Computed values

Calculations on MgZn2O3 (I-4m2) (+2% biaxial strain in the (001) plane) with DFT-PBEsol yield a computed lowest direct bandgap of 1.356 eV. When MgZn2O3 (alloy, P63mc) is measured, the band gap is 3.99 eV (film, optical transmission). With DFT-r2SCAN, we obtain for HgHfF6 (R-3) (remark: doubtful: it relaxed to a cell whose proportions differ from the given one's by over 8%) a V/N of 16 Å^3/atom.